Computed values

With r²SCAN, we obtain for ZrNb2VN4 (#10) (alternating spin-up and spin-down (010) planes) a net magnetic moment μ of 0.00 μ_B/atom.
Calculations on Ir2GaB2 (#139) with PET-OMAD-S (machine-learned potential) yield a formation energy per atom of -0.31 eV/atom.
Calculations on ScCrW4 (#8) (at 3 GPa) with HSE yield an average DOS within approximately ±0.2 eV of the Fermi level of 0.538 states/eV per atom.
With r²SCAN+D3(BJ), we obtain for C4H10N4Se2 (#2) (at 4 GPa) a V/N of 8.7 Å³ per atom.
With PET-OMAD-S (machine-learned potential), we obtain for antiperovskite Sc3InN (at 3 GPa) a V/N of 16.8 Å³ per atom. Experiment gives Sc3InN (Pm-3m) at ambient pressure a volume of 17.60 Å³/atom (diffraction).
Calculations on Ge2HfSiO8 (#47) with DFT-LDA yield a V/N of 9.7 Å³ per atom.
With GGA-PBEsol, we obtain for ZrMn2Ga3 (#123) a net magnetic moment μ of 0.00 μ_B/atom.
With SevenNet-l3i5 (machine-learned potential), we obtain for YPtAlGe (#63) (remark: doubtful: it relaxed to a cell whose proportions differ from the given one's by over 8%) a K0 of 106 GPa.
Calculations on Na3Ba3Sb2Bi (#189) (shear strain of +2.4% between the [11-20] and [0001] directions) with HSE yield a calculated bandgap energy of 1.25 eV.
With GGA-PBEsol, we obtain for Ni3AlSn2 (#123) (at 2.5 GPa) an average DOS within approximately ±0.2 eV of the Fermi level of 0.335 states/eV per atom.
With r²SCAN+D3(BJ), we obtain for In4S2Se3Te (Pm) (at 1.5 GPa) a lattice parameter along the a axis of 6.906 Å, a cell parameter along the b axis of 3.910 Å, a c of 9.403 Å, a calculated density of 5.807 g/cm3, a mean nearest-neighbour (NN) spacing of 2.577 Å and a minimum first-shell distance around Se of 2.553 Å.
With r²SCAN+rVV10, we obtain for C10H14O4Pt (P-1) (+1% biaxial strain in the (001) plane) an electron band mass of 2.68 m_e.
Calculations on higher manganese silicide Mn4Si7 (+0.8% uniaxial strain parallel to [001]) with HISS yield a calculated bandgap energy of 1.49 eV. Measurements on unstrained Mn4Si7 (P-4c2) find a band gap of 0.6 eV (from intrinsic conduction above 500 C, compositions MnSi1.73 to MnSi1.75).
With GGA-PBEsol, we obtain for CoNi4 (Immm) a net magnetic moment μ of 0.83 μ_B/atom.
Calculations on BaCdNH (#186) with DFT-LDA (remark: doubtful: it includes the strain energy of another functional's geometry) yield a formation energy per atom of -0.50 eV/atom.
With PBEsol+DMFT, we obtain for FeCo3B4 (#25) a maximum dynamically screened moment of a d shell in the paramagnetic state of 0.484 μ_B, a maximum instantaneous local moment of a d shell of 1.749 μ_B and a QP mass enhancement of 1.629.
Calculations on In3Ga2P2As3 (#44) with HSE yield a lattice parameter along the a axis of 4.129 Å, a cell parameter along the b axis of 4.138 Å, a c of 29.40 Å, a calculated density of 5.095 g/cm3, a mean nearest-neighbour (NN) spacing of 2.513 Å and a minimum first-shell distance around P of 2.430 Å.
Calculations on Co2AgCu2In (#156) with MS-B86bl (remark: doubtful: it includes the strain energy of another functional's geometry) yield a formation energy per atom of 0.25 eV/atom.
With sX-LDA, we obtain for Ag4SnSiS2Te4 (#8) (+2.4% uniaxial strain parallel to [010]) a calculated minimum vertical band gap of 0.881 eV.
Calculations on RuCu4Ni4 (#139) with r²SCAN yield a V/N of 11.4 Å³ per atom.
Calculations on WMo2Se6 (#187) (under biaxial strain of +3% in the (0001) plane) with GFN1-xTB (tight binding) (remark: doubtful: it relaxed to a cell whose proportions differ from the given one's by over 8%) yield a hole effective mass (harmonic mean over directions) of 0.609 m_e, an E(ε) − E(0) of 17.63 meV/atom and a direction-averaged in-plane stress σip (positive for tension) of 4.468 GPa.
With r²SCAN+D3(BJ), we obtain for Ta2WS4Se2 (#156) a formation energy per atom of -1.05 eV/atom.
Calculations on SrCuGa (#194) with rev-vdW-DF2 (remark: doubtful: it includes the strain energy of another functional's geometry) yield a formation energy per atom of -0.29 eV/atom.
With DFT-LDA, we obtain for BaAg2SiSe2Te2 (#42) a calculated bandgap energy of 0.15 eV.